DFT results

formula  symmetry  system  method  remark  result  experimental value
MgZnO2  Cm  -  HSE06@PBE  -  computed band gap E<sub>g</sub> 3.89 eV  Mg0.5Zn0.5O (alloy): band gap 4.5 eV (film)
β-Cu2HgI4  I-42m  +2.4% biaxial strain in the (100) plane  LDA  -  mean atomic volume 29.5 Å³ per atom  unstrained Cu2HgI4 (I-42m): volume 32.45 Å³/atom (diffraction)
RuNbO4  Cmmm  -  PBE  -  formation energy -1.84 eV per atom  -
rock-salt KCl  Fm-3m  external pressure of 2 GPa  r2SCAN  -  unit cell dimension a 6.116 Å; mass per unit volume 2.164 g/cc; mean nearest-neighbour distance 3.058 Å; smallest first-neighbour distance of chlorine 3.058 Å; longest center-to-vertex distance in the Cl coordination polyhedron 3.058 Å; volume change -8.011 %  KCl (Fm-3m) at ambient pressure: a = 6.29 Å (298 K), density 1.988 g/cm³ (directly measured bulk density)
BaCaF2Cl2  P4mm  +1.6% uniaxial strain along [001]  GW (G0W0 from LDA)  -  computed band gap E<sub>g</sub> 7.85 eV  -
FeNi<sub>2</sub>O<sub>3</sub>  P-3m1  (10-10) plane strained biaxially by -0.8%  PBEsol  not the ground state  net magnetization 1.14 μB per atom  -
HfGeSiN<sub>4</sub>  Cm  -  PBEsol  -  mean distance between the hafnium site and the 6 closest atoms 2.134 Å  -
PdNb<sub>2</sub>S<sub>6</sub>  -  sheet  PBE  -  density of states N(E) averaged over approximately E<sub>F</sub> ± 0.2 eV 0.158 states/eV per atom  -
CuPt-ordered Ga<sub>0.5</sub>Al<sub>0.5</sub>As  -  -  GFN1-xTB (tight binding)  -  G<sub>H</sub> 28.98 GPa; VRH-averaged elastic modulus E 75.11 GPa; Hill-averaged Poisson ratio 0.296; theoretical Vickers hardness (H<sub>v</sub>, empirical model) 4.375 GPa; v<sub>L</sub> (polycrystal) 4.722 km s⁻¹; transverse sound velocity v<sub>t</sub> of the polycrystalline aggregate 2.542 km s⁻¹  -
Ti2VCN2  P-3m1  -  SCAN  doubtful: it includes the strain energy of another functional's geometry  formation energy -1.40 eV per atom  -
HfTi<sub>2</sub>C<sub>3</sub>  C2/m  +1% uniaxial deformation along [100]  PBE  -  strain energy E<sub>s</sub> 1.183 meV/atom; uniaxial normal stress (compression negative) 4.017 GPa  -
TaVO<sub>5</sub>  I4mm  -  B3LYP  -  computed smallest direct gap 1.687 eV  -
BaSrHfPbO<sub>6</sub>  F-43m  -  PW91  doubtful: it includes the strain energy of another functional's geometry  formation energy -2.67 eV per atom  -
cubic SrRuO3  Pm-3m  -  PBEsol  -  unit cell dimension a 3.908 Å; mass per unit volume 6.583 g/cc; mean nearest-neighbour distance 2.116 Å  SrRuO3 (orthorhombic perovskite, Pnma): density 6518 kg/m³
LaYAl<sub>2</sub>O<sub>6</sub>  I-42m  (001) plane strained biaxially by +2.4%  PET-OMat-S (machine-learned potential)  -  strain energy E<sub>s</sub> 11.18 meV/atom; average of the two in-plane principal stresses (tension taken as positive) 6.629 GPa  -
ordered InSe<sub>0.75</sub>S<sub>0.25</sub>  P3m1  -  r²SCAN+D3(BJ)  -  mean atomic volume 28.8 Å³ per atom  -
NaTlIn2C2  P-6m2  -  PET-MAD-S 1.6 (machine-learned potential)  -  mean atomic volume 20.3 Å³ per atom  -
TiSi<sub>2</sub>O<sub>6</sub>  C222  external pressure of 12 GPa  mBJ  -  computed band gap E<sub>g</sub> 5.35 eV  -
LiInNCl  R3m  -  HSE06@PBE  -  computed smallest direct gap 2.002 eV  -
Mn6GaBi  P-6m2  -0.8% uniaxial strain along [0001]  PBE  -  net magnetization 1.34 μB per atom  -
NbMo<sub>3</sub>N<sub>4</sub>  P2/m  -  r2SCAN  -  mass per unit volume 8.888 g/cc; mean nearest-neighbour distance 2.181 Å; unit cell dimension a 4.962 Å; lattice parameter b 2.879 Å; unit cell dimension c 5.712 Å; conventional unit-cell parameter β 90.11 degrees  -
RuNiSi<sub>2</sub>  P2<sub>1</sub>  -  PBEsol  -  unit cell dimension a 4.560 Å; lattice parameter b 4.602 Å; unit cell dimension c 4.560 Å; mass per unit volume 7.494 g/cc; mean nearest-neighbour distance 2.368 Å; conventional unit-cell parameter β 90.03 degrees  -
ordered In<sub>0.5</sub>Al<sub>0.5</sub>N  Cm  +3.6% uniaxial deformation along [010]  HSE06@PBE  -  computed band gap E<sub>g</sub> 2.18 eV  In0.5Al0.5N (alloy, wurtzite, P63mc): optical gap 2.56 eV (film, sputtered on sapphire, degenerate n-type 10^20-10^21 cm-3, Burstein-Moss shifted)
Mg<sub>7</sub>Ta  Fm-3m  -  EAM (force field)  -  mean atomic volume 21.9 Å³ per atom  -